orthorhombic NiFeTa₄O₁₂ in Cmmm by r2SCAN+U → shear modulus 91.9 GPa, modulus of elasticity in tension 240 GPa, Poisson ratio 0.31, density ρ 8.28 g cm⁻³, bulk modulus under hydrostatic loading 207 GPa, A^U 1.2
tetragonal ordered Ta₀.₅Nb₀.₅Mn in P4/mmm by r2SCAN → shear modulus 118 GPa, modulus of elasticity in tension 304 GPa, Poisson ratio 0.29, density ρ 11.2 g cm⁻³, bulk modulus under hydrostatic loading 243 GPa, A^U 0.60
R-Nb₂O₅ by r2SCAN → shear modulus 55.3 GPa, modulus of elasticity in tension 149 GPa, Poisson ratio 0.34, density ρ 4.50 g cm⁻³, bulk modulus under hydrostatic loading 155 GPa, A^U 1.3 [experimental value: Nb2O5 (P2/m): shear modulus = 58.5 GPa (polycrystal, 295 K, sonic resonance), Young's modulus = 154.5 GPa (polycrystal, 295 K, sonic resonance), Poisson's ratio = 0.32 (polycrystal, 295 K, sonic resonance); Nb2O5 (phase not stated): density = 4.548 g/cm³ (293 K)]
monoclinic CaCuP₂O₇ in P2₁/c by r2SCAN → shear modulus 42.7 GPa, modulus of elasticity in tension 108 GPa, Poisson ratio 0.26, density ρ 3.56 g cm⁻³, bulk modulus under hydrostatic loading 72.2 GPa, A^U 0.44
hexagonal Sc₄CuC₂S in P6̄m2 by r2SCAN → shear modulus 54.6 GPa, modulus of elasticity in tension 141 GPa, Poisson ratio 0.29, density ρ 3.99 g cm⁻³, bulk modulus under hydrostatic loading 113 GPa, A^U 0.52
CaLaMg2Sn2 in P-3m1 by r2SCAN → shear modulus 37.3 GPa, modulus of elasticity in tension 89.5 GPa, Poisson ratio 0.20, density ρ 4.77 g cm⁻³, bulk modulus under hydrostatic loading 48.1 GPa, A^U 0.53
tetragonal La₂Ni₃AgSi₄ in P4̄m2 by r2SCAN → shear modulus 67.7 GPa, modulus of elasticity in tension 172 GPa, Poisson ratio 0.27, density ρ 6.62 g cm⁻³, bulk modulus under hydrostatic loading 124 GPa, A^U 0.34
tetragonal Lu₂CuO₄ in I4/mmm by r2SCAN → shear modulus 62.4 GPa, modulus of elasticity in tension 167 GPa, Poisson ratio 0.34, density ρ 9.67 g cm⁻³, bulk modulus under hydrostatic loading 167 GPa, A^U 6.0
hexagonal Co₃GeSi₂ in P6/mmm by r2SCAN → shear modulus 125 GPa, modulus of elasticity in tension 311 GPa, Poisson ratio 0.24, density ρ 6.72 g cm⁻³, bulk modulus under hydrostatic loading 198 GPa, A^U 0.09
orthorhombic Sc₃Zr₅ in Pmm2 by r2SCAN → shear modulus 41.9 GPa, modulus of elasticity in tension 107 GPa, Poisson ratio 0.27, density ρ 5.14 g cm⁻³, bulk modulus under hydrostatic loading 78.2 GPa, A^U 0.06
orthorhombic Sc₆Ag₅In in Cmmm by r2SCAN → shear modulus 36.2 GPa, modulus of elasticity in tension 95.1 GPa, Poisson ratio 0.32, density ρ 6.28 g cm⁻³, bulk modulus under hydrostatic loading 85.9 GPa, A^U 1.2
Pt7Ag in Fm-3m by r2SCAN → shear modulus 71.1 GPa, modulus of elasticity in tension 195 GPa, Poisson ratio 0.37, density ρ 19.8 g cm⁻³, bulk modulus under hydrostatic loading 249 GPa, A^U 0.26
monoclinic CsH₂Br₃ in C2/c by r2SCAN+rVV10 → shear modulus 4.8 GPa, modulus of elasticity in tension 12.6 GPa, Poisson ratio 0.31, density ρ 3.82 g cm⁻³, bulk modulus under hydrostatic loading 10.1 GPa, A^U 3.1
ScZr3F15 in R-3c by r2SCAN → shear modulus 54.0 GPa, modulus of elasticity in tension 138 GPa, Poisson ratio 0.27, density ρ 4.29 g cm⁻³, bulk modulus under hydrostatic loading 99.3 GPa, A^U 3.0
Sc5SbTe4 in I4/m by r2SCAN+rVV10 → shear modulus 35.1 GPa, modulus of elasticity in tension 90.2 GPa, Poisson ratio 0.28, density ρ 5.65 g cm⁻³, bulk modulus under hydrostatic loading 69.7 GPa, A^U 2.0
antiperovskite Mn₃RhN by r2SCAN → shear modulus 92.7 GPa, modulus of elasticity in tension 232 GPa, Poisson ratio 0.25, density ρ 7.73 g cm⁻³, bulk modulus under hydrostatic loading 158 GPa, A^U 0.04
orthorhombic Zr₄Ru₃Cu in Pmmm by r2SCAN → shear modulus 63.7 GPa, modulus of elasticity in tension 170 GPa, Poisson ratio 0.34, density ρ 8.77 g cm⁻³, bulk modulus under hydrostatic loading 173 GPa, A^U 0.34
AuSb2Xe2F12 in P-1 by r2SCAN+rVV10 → shear modulus 8.9 GPa, modulus of elasticity in tension 22.7 GPa, Poisson ratio 0.27, density ρ 5.17 g cm⁻³, bulk modulus under hydrostatic loading 16.3 GPa, A^U 1.6
Zr4CS5 in C2/m by r2SCAN → shear modulus 56.9 GPa, modulus of elasticity in tension 138 GPa, Poisson ratio 0.22, density ρ 4.58 g cm⁻³, bulk modulus under hydrostatic loading 79.4 GPa, A^U 0.47
orthorhombic LaIrCu in Imma by r2SCAN → shear modulus 37.7 GPa, modulus of elasticity in tension 103 GPa, Poisson ratio 0.37, density ρ 11.9 g cm⁻³, bulk modulus under hydrostatic loading 129 GPa, A^U 0.87
tetragonal BaHCl in P4/nmm by r2SCAN → shear modulus 19.2 GPa, modulus of elasticity in tension 48.9 GPa, Poisson ratio 0.27, density ρ 4.12 g cm⁻³, bulk modulus under hydrostatic loading 35.6 GPa, A^U 0.25 [experimental value: density = 4.08 g/cm³ (PbClF type, 298 K)]
orthorhombic ScCuSi in Pnma by r2SCAN → shear modulus 68.4 GPa, modulus of elasticity in tension 173 GPa, Poisson ratio 0.26, density ρ 4.87 g cm⁻³, bulk modulus under hydrostatic loading 121 GPa, A^U 0.54 [experimental value: density = 4.81 g/cm³ (TiNiSi type, X-ray density, X-ray diffraction)]
Cr2MnPd9 in P4/mmm by r2SCAN → shear modulus 56.5 GPa, modulus of elasticity in tension 152 GPa, Poisson ratio 0.35, density ρ 10.5 g cm⁻³, bulk modulus under hydrostatic loading 168 GPa, A^U 1.4
rhombohedral ZnAl in R3̄m by r2SCAN → shear modulus 29.0 GPa, modulus of elasticity in tension 78.5 GPa, Poisson ratio 0.35, density ρ 5.03 g cm⁻³, bulk modulus under hydrostatic loading 89.8 GPa, A^U 1.8